- ordered Cs0.5Rb2.5Au2I (C2): r2SCAN+D3(BJ)-ATM+SOC energy of mixing from Cs3Au2I and Rb3Au2I in the Immm structure 1.041 meV/atom
- Zr2Ru3PtSi3 (Amm2): MACE-MPA-0 (machine-learned potential) bulk modulus 204 GPa
- tungstenite (tungsten disulphide) (P6_3/mmc), +0.75% biaxial strain in the (0001) plane: HSE06+D3(BJ) theoretical band gap 1.48 eV [observed: unstrained WS2 (2H, P63/mmc): band gap 1.35 eV (single crystal, 300 K, indirect, optical absorption)]
- iron tetranitride (P-1), -3% biaxial strain in the (001) plane: r2SCAN theoretical band gap 0.00 eV
- LaBrI2 (Cmcm): HSE06+D3 volume 38.2 Å³/atom
- La4Sc (I4/m): HSE06 density of states within about 0.2 eV of the Fermi level 1.207 states/eV per atom
- La2Co3Ge (R-3m), on the lattice of La2Rh3Ge: PBEsol (remark: without LO-TO splitting) highest zone-center phonon 181 cm-1
- KNaZn2Bi2 (P4mm): AM05 formation energy -0.18 eV/atom
- MnFeAl2 (P4/mmm): LDA density of states within about 0.4 eV of the Fermi level 1.000 states/eV per atom, spin polarisation near the Fermi level -38.78 %, largest spin moment on one atom 2.023 μB
- Cu7Si (Fm-3m), +0.5% uniaxial strain along [110]: PET-OMAD-S (machine-learned potential) (remark: without LO-TO splitting) highest zone-center phonon 276 cm-1
- Li2BaSnTe2Se2 (Fmm2): PBEsol electron effective mass 0.36 m_e
- Mg5ZnTeS2Se3 (P1): PBEsol static dielectric constant 8.0
- ordered In0.75Al0.25Bi (Pm): PBEsol density of states within about 0.2 eV of the Fermi level 0.053 states/eV per atom
- ordered ZrS0.75Se0.25Te (P3m1): HSEsol+SOC theoretical band gap 0.00 eV
- Mg2YAu2 (I4/mmm): LDA volume 20.1 Å³/atom
- BSiAsN4 (R3): PET-OMat-S (machine-learned potential) (remark: without LO-TO splitting) highest zone-center phonon 1251 cm-1
- ZnIr2Sn2 (P-3m1): r2SCAN+D3(BJ)-ATM volume 17.9 Å³/atom
- PdPt2As2 (R-3m): HSE06 lowest optical phonon at the zone centre (negative if imaginary) 40.80 cm⁻¹
- CuYGe (P6_3mc): PBEsol bulk modulus 95 GPa
- T′-La438: r2SCAN volume 13.6 Å³/atom [observed: volume 13.72 Å³/atom (diffraction)]
- palladium, -1.6% biaxial strain in the (110) plane: LAK volume 16.2 Å³/atom [observed: unstrained Pd (Fm-3m): volume 14.71 Å³/atom (diffraction)]
- ordered CuIn0.5Ga0.5 (P4/mmm), on the lattice of Ir2InGa: PBEsol resistivity times mean free path, ρλ (in the basal plane) 8.161 10⁻¹⁶ Ω m², resistivity times mean free path, ρλ (along c) 6.475 10⁻¹⁶ Ω m²
- ordered MoSn1.5Si0.5 (Fmm2): HSE06 (remark: without LO-TO splitting) highest zone-center phonon 259 cm-1
- post-perovskite magnesium metagermanate: r2SCAN (remark: without LO-TO splitting) highest zone-center phonon 754 cm-1 [observed: MgGeO3 (R-3): highest zone-centre phonon 719 cm⁻¹ (powder, 293 K, Raman spectroscopy)]
- rock-salt germanium monotelluride: LDA volume 25.0 Å³/atom [observed: volume 27.16 Å³/atom (diffraction)]
- TiNiIrSn (I-4m2), on the lattice of TiIrRhSn: HISS largest spin moment on one atom 0.839 μB
- MgCu2SnSe4 (I-4): SevenNet-0 (machine-learned potential) bulk modulus 49 GPa
- GaSbNAs (Pmn2_1): LDA formation energy 0.11 eV/atom
- nickel monoboride (P6_3/mmc): optB88-vdW density of states within about 0.2 eV of the Fermi level 0.565 states/eV per atom, mean Fermi velocity 3.808 10⁵ m/s
- Mg3ZnGa2Al3 (P-62m): HSE06 theoretical band gap 0.00 eV
- BaMgSe2 (R3m): PBEsol volume 26.8 Å³/atom
- Pd2RhAl3 (P-3m1): HSE12 density of states within about 0.4 eV of the Fermi level 0.332 states/eV per atom